Within PBE, Zn₂MgO₃ in Imm2, orthorhombic (at 20 GPa) is found to have a volume of 10.9 Å³ per atom.
Within PBE, ordered W₀.₅Mo₀.₅Zn₆ in R3̄m, rhombohedral ((0001)-plane biaxial strain: -3%) is found to have a volume of 15.6 Å³ per atom.
Within PBEsol, Cd3Se2Te in P3m1 (+1.5% uniaxial strain along [0001]) is found to have a volume of 30.3 Å³ per atom.
Within MACE-MPA-0 (machine-learned potential), NiRuErSi₂ in I4̄m2, tetragonal is found to have a volume of 15.7 Å³ per atom.
Within GFN1-xTB (tight binding), NbTi₆N₇ in R3̄m, rhombohedral (at 3 GPa) is found to have a volume of 8.4 Å³ per atom.
Within GFN1-xTB (tight binding), Ti2CN in P4/mmm (+3% biaxial strain in the (001) plane) is found to have a volume of 9.9 Å³ per atom.
SnIn₂Ag₄Sb in Pmm2, orthorhombic (at 1.5 GPa) was studied in PBE, where its volume equals 22.1 Å³ per atom.
Within PBEsol, AlPtMo₆ in Pm3̄, cubic (uniaxially strained by +1% along [001]) is found to have a volume of 15.2 Å³ per atom.
AlInSe₃ in R32, rhombohedral was studied in PBEsol, where its volume equals 22.9 Å³ per atom.
Li₆NBr₃ in Fm3̄m, cubic (at 8 GPa) was studied in PBE, where its volume equals 14.9 Å³ per atom. Experiment gives Li6NBr3 (Fm-3m) at ambient pressure a volume of 17.59 Å³/atom (diffraction).
MoTiSr₃O₇ in I4mm, tetragonal was studied in PBEsol, where its volume equals 13.0 Å³ per atom.
alpha-FeSO₄ (uniaxially strained by -2.4% along [100]) was studied in PBE, where its volume equals 12.1 Å³ per atom. In the lab, unstrained FeSO4 (Pnma) shows a volume of 11.81 Å³/atom (293 K, diffraction).
Within revPBE+D3(BJ), MgF₂ in Pa3̄, cubic is found to have a volume of 10.6 Å³ per atom. In the lab, MgF2 (P42/mnm) shows a volume of 10.87 Å³/atom (diffraction).
NiCo₃Ir₂ in C2/m, monoclinic was studied in SevenNet-0 (machine-learned potential), where its volume equals 12.2 Å³ per atom.
Ag₂S in Cmcm, orthorhombic ((001)-plane biaxial strain: -1%) was studied in PBEsol, where its volume equals 19.3 Å³ per atom. In the lab, unstrained Ag2S (P21/c) shows a volume of 18.90 Å³/atom (diffraction).
Sb₂S₃ in C2/m, monoclinic (uniaxially strained by -3% along [100]) was studied in SevenNet-0+D3(BJ) (machine-learned potential), where its volume equals 22.8 Å³ per atom. Experiment gives unstrained Sb2S3 (Pnma) a volume of 24.37 Å³/atom (diffraction).
MnCo4Ni3 in P-4m2 (-2% uniaxial strain along [001]) was studied in PBE, where its volume equals 11.1 Å³ per atom.
K2SnGeCl6 in Pm (+0.75% biaxial strain in the (100) plane) was studied in PBEsol, where its volume equals 29.7 Å³ per atom.
Within PBE, Ga₆As in R3̄m, rhombohedral is found to have a volume of 24.1 Å³ per atom.
Pd8In3Sn in P-6m2 (at 8 GPa) was studied in PBE, where its volume equals 16.3 Å³ per atom.
Within PBE, ZrNbSi₂O₈ in I4̄m2, tetragonal is found to have a volume of 11.0 Å³ per atom.
TaFeCaPbO₆ in F4̄3m, cubic (at 6 GPa) was studied in PET-OMat-S (machine-learned potential), where its volume equals 11.9 Å³ per atom.
Within MS2, TiVSi₂ in Cmmm, orthorhombic is found to have a volume of 13.7 Å³ per atom.
FeCoB in Ima2, orthorhombic ((001)-plane biaxial strain: +1.6%) was studied in PBEsol, where its volume equals 8.7 Å³ per atom.